crystal & symmetry & system & method & remark & top zone-centre optical mode [cm-1] & observed \\
\hline
orthorhombic Ti$_{2}$MoSi$_{6}$ & C222 & - & DFT-PBEsol & without LO-TO splitting & 416 & - \\
orthorhombic MnCo & Pmma & at a pressure of 2 GPa & PET-OMAD-S (machine-learned potential) & without LO-TO splitting & 309 & - \\
rhombohedral Ba$_{4}$SSe$_{3}$ & R-3m & - & PET-MAD-S 1.6 (machine-learned potential) & without LO-TO splitting & 218 & - \\
orthorhombic La$_{2}$AlSi & Amm2 & - & DFT-HSE06 & without LO-TO splitting & 332 & - \\
hexagonal WC & P-6m2 & +2.4% uniaxial strain along [0001], other dimensions held & rev-vdW-DF2 & without LO-TO splitting & 584 & - \\
tetragonal InAsO$_{4}$ & I4$_{1}$/a & using the BiAsO$_{4}$ cell parameters & DFT-PBEsol & without LO-TO splitting & 678 & - \\
monoclinic CsPdI$_{3}$ & C2/m & - & DFT-HSE06 & without LO-TO splitting & 223 & - \\
rhombohedral Nb$_{3}$Mo$_{3}$Pt$_{2}$ & R32 & - & SevenNet-l3i5 (machine-learned potential) & without LO-TO splitting & 249 & - \\
rhombohedral Y$_{6}$TeO$_{12}$ & R-3 & - & DFT-PBEsol & without LO-TO splitting & 679 & - \\
tetragonal Mg$_{5}$OSe$_{4}$ & I-4m2 & - & MACE-MPA-0+D3(BJ) (machine-learned potential) & without LO-TO splitting & 402 & - \\
hexagonal diamond Si & P6$_{3}$/mmc & uniaxial strain ∥ [0001]: -0.5% & DFT-r2SCAN & without LO-TO splitting & 518 & unstrained Si (4-layer polytype, P63/mmc): highest zone-centre phonon 516 cm⁻¹ (powder, Raman at room temperature) \\
hexagonal CrSi$_{2}$ & - & uniaxial strain ∥ [11-20]: +3% & DFT-PBEsol & without LO-TO splitting & 483 & CrSi2 (P6222): highest zone-centre phonon 456 cm⁻¹ (the highest Raman-active mode, at 295 K, by Raman spectroscopy, on a single crystal) \\
monoclinic In$_{2}$GaBi$_{3}$ & Cm & - & PET-OMAD-S (machine-learned potential) & without LO-TO splitting & 116 & - \\
hexagonal Au$_{3}$Ag$_{3}$Al$_{2}$ & P-62m & - & PET-OMAD-S (machine-learned potential) & without LO-TO splitting & 281 & - \\
BaCuGe3 & I4mm & on the lattice of BaAuGe3 & DFT-PBEsol & without LO-TO splitting & 185 & - \\
Ta2CrRu & Fm-3m & - & DFT-PBEsol & without LO-TO splitting & 272 & - \\
monoclinic InGaS$_{2}$Se & Cm & under biaxial strain of +1.5% in the (001) plane & DFT-PBEsol & without LO-TO splitting & 318 & - \\
tetragonal Ti$_{4}$NiZn & P4/mmm & - & PET-OMat-S (machine-learned potential) & without LO-TO splitting & 280 & - \\
rhombohedral BaPbF$_{6}$ & R-3 & +2.25% [1-100]/[0001] shear strain & DFT-PBEsol & without LO-TO splitting & 497 & - \\
orthorhombic Nb$_{5}$Ni & Cmmm & - & DFT-HSE06 & without LO-TO splitting & 251 & - \\
Al4P3N & R3m & - & PET-MAD-S 1.6 (machine-learned potential) & without LO-TO splitting & 704 & - \\
rhombohedral CsAuF$_{6}$ & R-3 & under biaxial strain of -3% in the (10-10) plane & r2SCAN+D3(BJ)-ATM & without LO-TO splitting & 628 & unstrained CsAuF6 (R-3): highest zone-centre phonon 640 cm⁻¹ (powder, infrared absorption) \\
cubic YScIrZn & F-43m & - & MACE-MPA-0 (machine-learned potential) & without LO-TO splitting & 180 & - \\
tetragonal NaLiTeO$_{4}$ & I-4 & uniaxial strain ∥ [110]: +1.6% & PET-OMAD-S (machine-learned potential) & without LO-TO splitting & 773 & - \\